DFT results

At the time-dependent r²SCAN level, tetragonal Mo5GeB2 (I4/mcm, #140) shows a main peak of electron energy loss by TDDFT of 24.2 eV.

At the a switching path level, rhombohedral Pm2GeBr2 (R-3m, #166) shows an ideal switching field of 0.0 MV/cm.

According to DFT-r2SCAN, rhombohedral Al3MgSr2 (R-3m, #166) has a volume of 25.1 Å³/atom. Experiment gives Al3MgSr2 (P63/mmc) a volume of 29.69 Å³/atom (293 K, diffraction).

According to r²SCAN+rVV10, tetragonal Ca2Ba2CTe2 (I4/mmm, #139) has a formation energy of -1.14 eV/atom.

According to DD-r²SCANH with spin-orbit coupling, beta-GaSe (P63/mmc, #194) has an excess of the least direct gap over the band gap by DD-r2SCANH of 0.00 eV.

At the DFT-HSE06 level, cubic Mn4Se3S (Pm-3m, #221) shows a theoretical least direct gap of 2.98 eV.

At the r²SCAN+rVV10 level, Rb3P4F3 (P2/m) shows a formation energy of -1.69 eV/atom.

At the DFT-r2SCAN level, rhombohedral KN3 (R-3m, #166) shows a volume of 16.6 Å³/atom. In experiments on KN3 (I4/mcm), the volume is 16.62 Å³/atom (diffraction).

At the DFT-r2SCAN level, Ba3Zn2As2O2 (R-3m) shows a formation energy of -1.72 eV/atom.

At the DFT-r2SCAN level, Li2CuBeP2 (P-4m2) shows a formation energy of -0.55 eV/atom.

At the DFT-PBEsol level, cubic AlCoRh2 (Fm-3m, #225) shows a phonon-limited resistivity at 300 K along the best direction of 6.85 μΩ cm, a mean spin polarisation of a current that phonons alone scatter of 95 %, a size of the mean spin polarisation of a current that phonons alone scatter of 95 % and a largest spin polarisation along any direction of a current that phonons alone scatter of 95 %.

According to DFT-r2SCAN, trigonal Nb3Pb2TlO10 (P3m1, #156) has a holes' distance to the next band at their edge of 0.09 eV, an electrons' least distance to the next band, among the states near their edge of 0.36 eV, a holes' least distance to the next band, among the states near their edge of 0.00 eV, a distance from the electrons' edge to the other spin's of 0.00 eV and a distance from the holes' edge to the other spin's of 0.00 eV.

At the DFT-r2SCAN level, ThIrSi (P63/mmc) shows an energy above competing phases of 25 meV/atom and a states at Fermi level of 0.88 per eV per atom.

At the HSE06 with spin-orbit coupling level, rhombohedral Bi2Tl2BaS2 (R-3m, #166) shows a band gap by HSE06 with spin-orbit coupling of 0.00 eV and a topological band gap by HSE06 of 0.00 eV.

At the phonons alone in r²SCAN, at 300 K level, tetragonal NiLaPO (P4/nmm, #129) shows a mean free path of electrons at 300 K in r2SCAN of 3.7 nm.

At the DFT-HSE06 level, LiSbS2 (C2/c) shows a formation energy of -0.72 eV/atom.

According to DFT-r2SCAN, cubic LiAsTe2 (Fd-3m, #227) has a mean electron effective mass of 0.22 m_e.

At the DFT-r2SCAN level, B1 MgS shows a theoretical band gap of 3.48 eV.

At the r²SCAN+rVV10 level, rhombohedral HfNiS2 (R3m, #160) shows a formation energy of -1.20 eV/atom.

At the the Wannier-Mott model (on r²SCAN's masses and permittivity) level, hexagonal K2O (P-62m, #189) shows a binding energy of the exciton by the Wannier-Mott model of 0.531 eV and a radius of the exciton by the Wannier-Mott model of 4.4 Å.

At the the Bethe-Salpeter equation (on r²SCAN's bands) level, monoclinic TiNa2O3 (C2/c, #15) (gap: G0W0) shows a binding energy of the lowest singlet exciton by the Bethe-Salpeter equation of 2.031 eV, a height of the first bright exciton above the lowest singlet of 182 meV, a separation of the lowest singlet from the first that isn't dark of 0.000 meV, a total oscillator strength of the first bright exciton of 0.52 per nm³, a best-polarised oscillator strength of the first bright exciton of 1.6 per nm³ and a height of the lowest singlet exciton above the lowest triplet of 173.4 meV.

At the r²SCAN+D3 level, trigonal GaCaTeBr3 (P3m1, #156) shows a volume of 32.5 Å³/atom.

According to DFT-r2SCAN, monoclinic Rh5Sc3Pr4O18 (P21/c, #14) has an electronic permittivity of 7.76, a lowest optical vibration of 36 cm⁻¹, a highest vibration at Γ, with the longitudinal shift of 728 cm⁻¹, a largest principal Born charge of Sc of 5.85 e and a largest principal refractive index of 2.91.

According to self-consistent phonons (a learned potential corrected by r²SCAN+rVV10, on DFT's structure as the potential relaxed it when warm), orthorhombic Lu2Te3 (Fddd, #70) has a volume at 600 K by SCPH in a potential corrected to r2SCAN of 33.16 Å³ per atom and an anharmonicity σ at 600 K by SCPH in a potential corrected to r2SCAN+rVV10 of 0.29.

According to r²SCAN+rVV10, orthorhombic Bi2SnFr2 (Cccm, #66) has a net magnetic moment of 0.00 μB/atom.

At the r²SCAN+rVV10 with independent particles and HSE06's gap level, rhombohedral UO2F2 (R-3m, #166) shows an electronic permittivity by independent particles of 2.84, a Abbe number of 59.6, a limiting solar efficiency of a film 500 nm thick of 0.0 % and an absorption coefficient at 589 nm of 0.00 per μm.

At the Boltzmann equation in r²SCAN level, monoclinic Cu2TaCs5P4 (P21/c, #14) (temperature: 200) shows a mean width of the phonons, as a share of their frequency, at 200 K by the Boltzmann equation in r2SCAN of 5.6 % and a share of the lattice thermal conductivity that is tunnelling between modes at 200 K by the Boltzmann equation in r2SCAN of 51 %.

According to r²SCAN, from the optical spectrum, orthorhombic Lu3B2N3 (Cmmm, #65) has a plasma energy of the free electrons of 3.64 eV.

At the DFT-r2SCAN level, trigonal BaSbAsO6 (P312, #149) (remark: without LO-TO splitting) shows a highest zone-center phonon frequency of 697 cm-1.

At the DFT-PBE level, TiRuBe2 (Fm-3m) shows a formation energy of -0.29 eV/atom.

According to r²SCAN+rVV10, Cs2KCoF6 (Fm-3m) has a formation energy of -2.84 eV/atom.

At the at 0 K, r²SCAN level, alpha-quartz SiO2 shows a largest clamped Pockels coefficient r of 0.30 pm/V, a largest clamped n³r over the permittivity along the field of 0.25 pm/V and a clamped n³r in the best direction of 1.1 pm/V.